When ZnMoO4 (space group P2/c) (-1.5% uniaxial strain along [001]) is calculated with hybrid DFT (HSE06), the lattice parameter a is 4.727 Å, the unit-cell edge length b is 5.838 Å, the cell parameter along the c axis is 4.782 Å, the density is 5.672 g/cm^3, the average nearest-neighbor distance is 1.834 Å and the shortest O nearest-neighbour distance is 1.756 Å. In the lab, ZnMoO4 (P2/c) shows a = 4.698, b = 5.738, c = 4.896 Å (single crystal, 293 K, single-crystal X-ray diffraction, on the paper's own axes). In the lab, unstrained ZnMoO4 (P-1) shows a density of 4.34 g/cm³.
When CaBiO3 (space group R3) (at p = 10 GPa) is calculated with DFT (r2SCAN), the lattice parameter a is 5.788 Å, the cell parameter along the c axis is 14.00 Å, the density is 7.286 g/cm^3, the average nearest-neighbor distance is 2.136 Å, the shortest O nearest-neighbour distance is 2.046 Å and the longest O–X distance (X = first-shell neighbor) is 2.292 Å.